Simulation summary

* orthorhombic SrNiSn3 [Fmm2, No. 42]: MACE-MPA-0 (machine-learned potential) volume 25.3 Å³ per atom [expt.: SrNiSn3 (I4mm): volume = 24.44 Å³/atom (diffraction)]
* Mg5S4Te [I-4m2]: DFT-LDA volume 24.3 Å³ per atom
* monoclinic Y4HfZr3Sb4 [C2/m, No. 12]: SevenNet-0 (machine-learned potential) volume 25.4 Å³ per atom
* RhCuAl2 [P63mc]: HSE volume 14.4 Å³ per atom